DFT results

BaY2PdO5 in P4/mbm by r2SCAN (remark: without LO-TO splitting) => maximum zone-center phonon frequency (no LO-TO splitting) 712 cm^-1
fluorite-type strontium difluoride by r2SCAN (remark: without LO-TO splitting) => maximum zone-center phonon frequency (no LO-TO splitting) 288 cm^-1 [observed: highest zone-centre phonon = 383 cm⁻¹ (fluorite, 300 K)]
monoclinic lead sulfocyanate in C2/c by r2SCAN+rVV10 (remark: without LO-TO splitting) => maximum zone-center phonon frequency (no LO-TO splitting) 2067 cm^-1 [observed: highest zone-centre phonon = 2034 cm⁻¹ (powder, 295 K, Raman)]
monoclinic RbV5S8 in Cm by r2SCAN (remark: without LO-TO splitting) => maximum zone-center phonon frequency (no LO-TO splitting) 405 cm^-1
orthorhombic zinc diphosphide in Pna21 by r2SCAN (remark: without LO-TO splitting) => maximum zone-center phonon frequency (no LO-TO splitting) 474 cm^-1
ZrTi2N4 in Cmcm by r2SCAN (remark: has imaginary modes; without LO-TO splitting) => maximum zone-center phonon frequency (no LO-TO splitting) 726 cm^-1
monoclinic YAg2BiS4 in P2/m by r2SCAN (remark: without LO-TO splitting) => maximum zone-center phonon frequency (no LO-TO splitting) 275 cm^-1
monoclinic AgRhF5 in C2/c by PBEsol+U (remark: without LO-TO splitting) => maximum zone-center phonon frequency (no LO-TO splitting) 619 cm^-1